Task: estimate the PBEsol result for rocksalt zirconium(III) nitride (+0.75% [110]/[001] shear strain).
Answer: ρ(300 K) 11.3 uOhm cm
When unstrained ZrN (Fm-3m) is measured, the resistivity is 21.1 μΩ cm (298 K).

Task: estimate the PBEsol result for C2 Hf2 N1 Ti1 (P-3m1, No. 164).
Answer: ρ(300 K) 11.1 uOhm cm

Q: What does PBEsol give for tantalum vanadium molybdenum carbide (Ta2VMoC2) (P3m1, No. 156)?
A: The ρ(300 K) is 20.6 uOhm cm.

Q: What does PBEsol give for B2 cobalt monoaluminide (Pm-3m, No. 221) (under uniaxial strain of +2.25% in the [110] direction)?
A: The ρ(300 K) is 4.1 uOhm cm.
As measured, unstrained CoAl (Pm-3m) has a resistivity of 14 μΩ cm (295 K).

Task: estimate the PBEsol result for Cu (Fm-3m).
Answer: ρ(300 K) 1.7 uOhm cm
When Cu (Fm-3m) is measured, the resistivity is 1.7 μΩ cm (fcc, 298 K).

Task: estimate the r2SCAN result for the Al-Ru compound AlRu (P6_3/mmc, No. 194).
Answer: ρ(300 K) 4.5 uOhm cm
Experimentally, AlRu (Pm-3m) has a resistivity of 14.3 μΩ cm (polycrystal, 300 K, van der Pauw).

Task: estimate the PBEsol result for hcp Ag (P63/mmc) (+3% uniaxial strain along [1-100], other dimensions held).
Answer: ρ(300 K) 2.2 uOhm cm
Experimentally, unstrained Ag (Fm-3m) has a resistivity of 1.6 μΩ cm (bulk).

Task: estimate the PBEsol result for rocksalt yttrium monoarsenide (Fm-3m, No. 225) (-1.5% biaxial strain parallel to (001)).
Answer: ρ(300 K) 18.2 uOhm cm